Computed values

* Mo₂Ti₂WC₅ (R3m): PBEsol volume 10.1 Å³ per atom
* Cu₅MgS₅Se (P3m1), +1.5% biaxial strain parallel to (0001): MACE-MPA-0 (machine-learned potential) volume 19.7 Å³ per atom
* InPt₃ (I4/mmm), +2.4% uniaxial strain parallel to [110]: PBEsol volume 16.1 Å³ per atom; vs measured: unstrained InPt3 (Pm-3m): volume 15.86 Å³/atom (diffraction)
* α-carbon tetrafluoride, under an applied pressure of 4 GPa: LDA volume 9.5 Å³ per atom; vs measured: CF4 (C2/c) at ambient pressure: volume 13.32 Å³/atom (diffraction)
* Sb₂AsS₂ (C2/m), +1.5% biaxial strain parallel to (100): rVV10 volume 26.2 Å³ per atom; vs measured: unstrained Sb2AsS2 (C2/m): volume 24.04 Å³/atom (diffraction)
* TiCu₂MgTe₄ (I4̄2m): PBEsol volume 28.0 Å³ per atom
* Zr₄Sr₄O₁₁ (Amm2): r2SCAN volume 14.7 Å³ per atom
* Cu₂AgPSe₄ (P4̄2m): optB88-vdW volume 29.8 Å³ per atom
* SnHgN₂ (I4̄2d): MACE-MPA-0 (machine-learned potential) volume 16.7 Å³ per atom
* Ni₃Fe₈Mn (Pmmm), under an applied pressure of 7.5 GPa: HSE03 volume 11.8 Å³ per atom
* GaCu₂AuTe₄ (Fmm2): PET-MAD-S 1.6 (machine-learned potential) volume 27.3 Å³ per atom
* Hf3CoO (Cmcm): HSE06 volume 15.4 Å³ per atom